DFT-PBEsol gives a neutral Au vacancy (VAu) in AuNb$_{6}$Rh (#200) (supercell of 32 atoms) an average DOS within approximately ±0.4 eV of the Fermi level of 1.021 states/eV per atom.
DFT-HSE06 predicts that the (001) surface plane of Mo$_{2}$Ta$_{5}$ (#139) (11.4 Å thick film) has an average DOS within approximately ±0.2 eV of the Fermi level of 0.546 states/eV per atom.
DFT (LDA) gives a neutral C vacancy (VC) in CSi$_{4}$ (#5) (silicon-rich, 40 atoms/cell) (remark: doubtful: it includes the strain energy of another functional's geometry) an E$_{f}$ of 2.2 eV.
BEEF-vdW predicts that AuBiCs$_{3}$Rb$_{2}$Sb (#160) has an energy of mixing ΔE$_{mix}$ (reference states: Cs$_{3}$Rb$_{2}$AuBi$_{2}$ and Cs$_{3}$Rb$_{2}$AuSb$_{2}$, both in space group R-3m) of 0.703 meV per atom.
DFT (LDA) gives ordered In$_{0.25}$Ga$_{0.75}$ (#139) an average DOS within approximately ±0.2 eV of the Fermi level of 0.377 states/eV per atom and a mean carrier speed at the Fermi energy of 14.90 10⁵ m/s.
DD-PBE0 predicts that Pb substituting for Ag (PbAg) in AgCs$_{2}$NbS$_{4}$ (#2) (1 out of 4) (remark: doubtful) has a computed widest band gap in the vicinity of the Fermi level of 1.980 eV.
DFT-HSE06 gives the (10-10) surface plane of GaO$_{3}$V (#194) (10.9 Å thick film) a max. atomic spin moment m$_{s}$ of 1.701 μB.
DFT-PBEsol predicts that the (100) surface plane of RuV$_{4}$W (#65) (10.5 Å thick film) has an electron work function of 4.8 eV.
DFT-HSE06 predicts that a neutral Mg vacancy in CaMgIn (P31m) (27-atom cell) has an average DOS within approximately ±0.4 eV of the Fermi level of 0.514 states/eV per atom.
DFT-PBEsol gives the (100) surface of RbGdTe4 (P4/nbm) (13.5 Å film) a surface energy per unit area of 0.4 J/m².
DFT-HSE06 predicts that a neutral Te vacancy (Vac$_\text{Te}$) (next to 1 Mo and 2 V) in Mo$_{3}$S$_{4}$Te$_{4}$V (#44) (24-atom supercell, elemental reference states) (remark: doubtful: it includes the strain energy of another functional's geometry) has an E$_{f}$ of 1.3 eV.
DFT-HSE06 gives the (10-10) surface plane of MgPdY (#189) (6.4 Å thick film) an electron work function of 3.1 eV.
DFT-HSE06 gives a neutral Pd vacancy in TaPdCu4 (F-43m) (24-atom cell, from the pure elements) (remark: doubtful: it includes the strain energy of another functional's geometry) an E$_{f}$ of 3.8 eV.
DFT-HSE06 gives InB3N4 (P3m1) a mean atomic volume of 8 Å³ per atom.
HSE06+D3 gives a sheet of YFBr2 (P63/mmc) (2 layers) an electron affinity χ of 3.1 eV.
v2-sregTM gives Ti3CrN4 (R-3m) an average DOS within approximately ±0.2 eV of the Fermi level of 0.336 states/eV per atom, a near-E$_{F}$ spin polarization of -17.03 % and a max. atomic spin moment m$_{s}$ of 2.278 μB.
DFT-PBEsol gives a neutral Ni vacancy (VNi) in NiRh$_{2}$Ta (#139) (supercell of 32 atoms) an average DOS within approximately ±0.4 eV of the Fermi level of 0.977 states/eV per atom.
DFT-r2SCAN gives the (11-20) surface plane of Mg$_{2}$Pb$_{3}$S$_{4}$Se (#166) (4.0 Å thick film) a surface energy per unit area of 0.2 J/m².
DFT-HSE06 gives the (110) surface plane of CoTa (#63) (8.5 Å thick film) (remark: doubtful: it includes the strain energy of another functional's geometry) a surface energy per unit area of 2.8 J/m².
rVV10 predicts that Pb substituting for Bi in Pt2BiSe3 (R-3m) (1 in 4) has a substitutional energy of -0.4 eV.
DFT-PBEsol predicts that a neutral Si vacancy (VSi) (10-fold site) in Ni$_{2}$Si$_{2}$TaTi (#38) (24-atom supercell, elemental reference states) has an E$_{f}$ of 2.3 eV.
Experimentally, O6Sb2U (C2/m) has a volume of 14.96 Å³/atom (diffraction). rVV10 gives O$_{6}$Sb$_{2}$U (#12) a mean atomic volume of 15 Å³ per atom.
When Al2FeMn (alloy, Pm-3m) is measured, the saturation moment per atom is 0.44 μB (2 K, SQUID). DFT-HSE06 gives Al$_{2}$FeMn (#225) a magnetic moment of 1.4 μ_B/atom.
WC gives the (100) surface plane of Bi$_{3}$Pd$_{2}$Sr$_{2}$ (#12) (10.6 Å thick film) a computed bandgap of 0.0 eV.